First-principles data

formula & space group & system & functional & remark & result & observed \\
\hline
Nb5Ga3 & I4/mcm, tetragonal & spin-restricted & DFT (r2SCAN) & - & density 8.27 g/cm³; cohesive energy 5.49 eV/atom; states at Fermi level 0.558 per eV per atom & - \\
TiCoPt & Pmmn, orthorhombic & - & DFT (r2SCAN) & - & formation energy -0.62 eV per atom & - \\
ZnInAsSe & R3m, rhombohedral & - & AMSET (on r2SCAN's bands) & - & mobility of electrons in the cell 1577.7 cm²/(V s); mobility of holes in the cell 193.6 cm²/(V s) & - \\
Ca4NiCo3Si8O24 & P1, triclinic & (010) slab & DFT (r2SCAN) & - & surface energy 0.98 J/m² & - \\
Sc4CoNi2 & I4/mmm, tetragonal & - & DFT (r2SCAN) & - & density 4.96 g/cm³; energy above competing phases 28 meV/atom; cohesive energy 4.65 eV/atom; states at Fermi level 0.61 per eV per atom & - \\
Sc2CoZn & P4/mmm, tetragonal & - & DFT (r2SCAN) & - & volume 17.1 Å³ per atom & - \\
WO(PO4) & C2/c & - & r2SCAN+U & - & density 5.67 g/cm³; energy above competing phases 15 meV/atom & - \\
Fe5Si3 & R-3m & - & DFT (r2SCAN) & - & volume 10.4 Å³ per atom & Fe5Si3 (P63/mcm): volume = 11.58 Å³/atom (diffraction) \\
Rh4Zn3As & Im-3m, cubic & - & r2SCAN+rVV10 & - & computed band gap 0.00 eV & - \\
Hf3BN2 & Immm, orthorhombic & - & DFT (r2SCAN) & - & bulk modulus 241 GPa & - \\
ordered ZnSnSb0.5P1.5 & C2, monoclinic & (110) slab & r2SCAN+rVV10 & may be polar & surface energy 0.84 J/m² & - \\
ordered MgSe0.2S0.8 & C2/m, monoclinic & (201) slab & DFT (r2SCAN) & - & surface energy 0.62 J/m² & - \\
NiInO3 & Pnma & - & hybrid DFT (HSE06) & - & net magnetic moment 0.00 μB per atom & - \\
AuGa & Pnma, orthorhombic & (011) slab & DFT (LDA) & - & surface energy 0.97 J/m² & - \\
namansilite (NaMnSi2O6) & - & - & r2SCAN+U & - & shear modulus 70 GPa; Young's modulus 177 GPa & - \\
TaV5C3 & C2/m, monoclinic & - & DFT (r2SCAN) & - & formation energy -0.48 eV per atom & - \\